[HSE06@PBE] CdCl2 [R-3m], +3% shear strain between [1-100] and [0001]: calculated band gap = 4.72 eV [observed: unstrained CdCl2 (R-3m): band gap 6.4 eV (single crystal, near-normal-incidence reflectance)]
[GFN1-xTB (tight binding)] ordered Ta0.5Nb1.5Se3 [Pm], (001) biaxial strain, ε = +2%: calculated band gap = 0.00 eV